DFT results

Calculations on bismuth tungsten oxide [Cmce, orthorhombic] (uniaxial strain ∥ [001]: -1%) with DFT (PBEsol) yield a largest O–ligand distance in the first coordination shell of 2.361 angstrom and an average transverse strain of 0.419 %.

With DFT (PBE), we obtain for VAsBr [Cmmm] (at 4 GPa) a net magnetic moment μ of 0.00 μB/atom.

With PW91, we obtain for bcc wolfram ((110) biaxial strain, ε = +0.75%) a density of states N(E) averaged over approximately E$_{F}$ ± 0.2 eV of 0.471 states/eV per atom, a ⟨v$_{F}$⟩ of 7.930 10⁵ m/s, a strain energy of 2.582 meV per atom and an average in-plane stress (tensile positive) of 3.587 GPa.

With MACE-MPA-0 (machine-learned potential), we obtain for Zn2ZrTiO6 [R-3] (R-3 order with 100% unlike pairs) a formation energy from the elements of -2.57 eV per atom.

Calculations on ordered Mg$_{0.75}$Zn$_{0.25}$O [Cmmm, orthorhombic] with revPBE yield a calculated smallest direct gap of 3.575 eV.

With PET-MAD-S 1.6 (machine-learned potential), we obtain for Al7P6As [R3m] a wavenumber of the lowest-lying optical phonon at the Brillouin zone centre (negative if imaginary) of 52.01 1/cm.

With WC, we obtain for AsB$_{3}$O$_{6}$ [C2, monoclinic] a calculated VBM–CBM gap of 4.62 eV.

With DFT (PBE), we obtain for a 2D form of zirconium disulphide an electron affinity χ of 5.88 eV.

With HSE06@PBE, we obtain for SnHfSSe$_{3}$ [P3m1, trigonal] a calculated smallest direct gap of 1.970 eV.

Calculations on C15 ZrMn2 [Fd-3m] (spins alternating (001) planes) with DFT (LDA) yield a calculated VBM–CBM gap of 0.00 eV.

With GFN1-xTB (tight binding), we obtain for wurtzite beryllium telluride ((0001) biaxial strain, ε = -1.5%) a volume of 20.9 Å3/atom.

Calculations on CdI2-type nickel ditelluride ((0001) biaxial strain, ε = +2%) with r2SCAN+rVV10 yield a volume of 23.1 Å3/atom. When unstrained NiTe2 (P-3m1) is measured, the volume is 22.94 Å³/atom (diffraction).